Computed values

[r2SCAN meta-GGA] LiC2O2 [C2/m, monoclinic] (remark: without LO-TO splitting): highest Γ-point phonon frequency = 1851 cm^-1
[HSEsol+SOC] CdAuNi2 [P4/mmm, tetragonal], uniaxial strain ∥ [100]: -1%: atomic volume = 13.7 A^3/atom
[DFT (PBEsol)] CaCdCu [P4/nmm]: bulk modulus B_0 = 49 GPa
[DFT (PBEsol)] Ag4CdCa [F-43m, cubic]: formation energy = -0.21 eV/atom
[HSEsol] ordered YSc0.5In0.5N2 [P4/mmm, tetragonal], (001)-plane biaxial strain: +1.5%: calculated bandgap = 0.44 eV
[HSE06 hybrid DFT] pyrophanite (TiMnO3) [R-3] (remark: not the ground state): atomic volume = 10.8 A^3/atom [observed: volume 10.89 Å³/atom (diffraction)]
[r²SCAN+rVV10] NiPTe [P3m1, trigonal]: average DOS within approximately ±0.2 eV of the Fermi level = 0.370 states/eV per atom, mean carrier speed at the Fermi energy = 7.759 10⁵ m/s
[DFT-LDA] Cu4Ni2Sn3Sb3 [R32], +3% biaxial strain in the (11-20) plane: average DOS within approximately ±0.4 eV of the Fermi level = 0.407 states/eV per atom, mean in-plane stress σ_∥ (positive = tensile) = 4.160 GPa
[rev-vdW-DF2] MnWF6 [R-3]: calculated bandgap = 0.00 eV
[DFT-LDA] Pd3PtNb2 [Pmm2, orthorhombic]: average DOS within approximately ±0.2 eV of the Fermi level = 0.611 states/eV per atom
[optB86b-vdW] La2Pt2SbAs [C2/m] (remark: doubtful: it includes the strain energy of another functional's geometry): formation energy = -1.24 eV/atom
[SCAN] β-MgAgSb [P4/nmm], +2.25% biaxial strain in the (100) plane: atomic volume = 22.5 A^3/atom [observed: unstrained MgAgSb (I-4c2): volume 22.27 Å³/atom (diffraction)]
[PET-MAD-S 1.6 (machine-learned potential)] ZrAuZn4 [P6/mmm], -0.8% biaxial strain in the (11-20) plane: minimum optical phonon frequency ω_min at the Γ point (imaginary modes negative) = 66.72 cm^-1
[MACE-MPA-0 (machine-learned potential)] Lu2Ba3O7 [I4/mmm, tetragonal], (110)-plane biaxial strain: +2%: minimum optical phonon frequency ω_min at the Γ point (imaginary modes negative) = 35.67 cm^-1
[MACE-MPA-0 (machine-learned potential)] GaIn5P4Sb2 [C222, orthorhombic]: bulk modulus B_0 = 56 GPa
[DFT (PBEsol)] Li2NaP [R3m, rhombohedral]: bulk modulus B_0 = 26 GPa